Formula & Space group & experimental value & Theory & Result \\
\hline
BeBaSi$_2$O$_6$ & Cc, monoclinic & - & r²SCAN & formation enthalpy -3.07 eV/atom \\
AlAsO4 & Cmmm & AlAsO4 (P3121): volume = 13.63 Å³/atom (293 K, diffraction) & r²SCAN & mean atomic volume 8.9 Å3/atom \\
cesium cadmium phosphide CsCdP & P2$_1$3, cubic & - & HSE & computed E$_g$ 1.42 eV \\
Rb3AlO3 & C2/m & - & HSE & computed minimum direct band gap 4.41 eV \\
tungsten boride WB$_4$ & P6$_3$/mmc, hexagonal & - & r²SCAN & net magnetic moment μ 0.00 μ_B/atom \\
SnBa$_2$TeO$_6$ & R-3, rhombohedral & - & r2SCANh & net magnetic moment μ 0.00 μ_B/atom \\
rubidium cobalt iodide RbCoI$_3$ & Pm-3m, cubic & - & r2SCAN linear response & Weiss temperature from linear-response exchange parameters -187 K \\
WReOs2B2 & P3m1 & - & r²SCAN & K$_0$ 367 GPa \\
Li4EuP2 & R-3m, rhombohedral & - & r²SCAN & maximum on-site magnetic moment 6.84 μB; magnetisation μ$_{0M}$ 0.68 T; abs(P(E$_F$)) 100 %; ferromagnetic stabilization energy relative to the lowest competing magnetic order 5 meV per magnetic atom \\
radium barium bromide Ra$_2$BaBr$_6$ & I4/mmm, tetragonal & - & HSE & computed minimum direct band gap 5.74 eV \\
La$_3$ONSe$_2$ & C2/m, monoclinic & - & r2SCANh & net magnetic moment μ 0.00 μ_B/atom \\
rubidium ruthenium bromide RbRuBr$_3$ & Pm-3m, cubic & - & r2SCAN+rVV10 & maximum on-site magnetic moment 1.60 μB \\